AuIn5S4Se4 in P-42m, #111 | EV93 (remark: doubtful) | mean electronic dielectric constant ε∞ 6.900 | polarization-averaged long-wavelength refractive index 2.627
InGa2AsSb2 in P3m1, #156, (0001) biaxial strain, ε = -1.2% | SevenNet-0 (machine-learned potential) | ΔE vs. the undeformed cell 1.757 meV/atom | direction-averaged in-plane stress σip (positive for tension) -0.798 GPa
Cd3Sn2SeTe4 in I4mm, #107 | DFT (r2SCAN) | atomic volume 28.8 Å³/atom
Cu3Au-type VIr3, uniaxially strained by +1.5% along [001] | optB88-vdW | atomic volume 14.2 Å³/atom [experiment: unstrained VIr3 (Pm-3m): volume = 13.83 Å³/atom (diffraction)]
VSiGe in P3212 | MACE-MPA-0 (machine-learned potential) | max. Γ phonon freq. (computed cell) 339.5 1/cm | alloy formation enthalpy from the P6222 parent compounds VGe2 and VSi2 27.52 meV/atom
Sr2PtCuAs2 in P-6m2, #187 | DFT-PBEsol | atomic volume 22.5 Å³/atom
Cu4SeO in P-43m, #215 | r²SCAN+D4 (remark: doubtful: the cell and its end members may not have kept one structure) | alloy formation enthalpy from the Pn-3m parent compounds Cu2O and Cu2Se -4.201 meV/atom
Sc2LiGa3 in P3m1, #156 | HISS | calculated VBM–CBM gap 0.00 eV
WPtCd in P4/nmm, #129 | DFT (r2SCAN) | formation energy per atom -0.16 eV per atom
ZrIrPtZn in I-4m2, #119 | DFT-PBEsol (remark: without LO-TO splitting) | highest-frequency Γ mode without LO–TO splitting 229 1/cm
A15 Cr3Ge, (001) biaxial strain, ε = -1% | DFT (r2SCAN) (remark: without LO-TO splitting) | highest-frequency Γ mode without LO–TO splitting 345 1/cm
CuGa3As2Se2 in P-4m2, at 4.5 GPa | PET-MAD-S 1.6 (machine-learned potential) (remark: without LO-TO splitting) | highest-frequency Γ mode without LO–TO splitting 289 1/cm
C54 RuAl2, (001) biaxial strain, ε = -3% | DFT (LDA) | atomic volume 12.8 Å³/atom
MoMn2Si in Fm-3m | DFT-PBEsol | atomic volume 11.7 Å³/atom
orthorhombic OsB2 in Pmmn, at 6 GPa | DFT (r2SCAN) | intrinsic resistivity at 300 K 24.2 uOhm cm [experiment: OsB2 (orthorhombic, Pmmn) at ambient pressure: resistivity = 36 μΩ cm (ceramic, 300 K, four-probe ac resistivity)]
Cd3ZnO4 in Pm, #6 | DFT (r2SCAN) | mean Cd-site bond distance (CN = 4) 2.190 Å